First-principles data

Ag (space group Fm-3m, #225); DFT-r2SCAN; bulk modulus 104 GPa; vs experiment: bulk modulus 101 GPa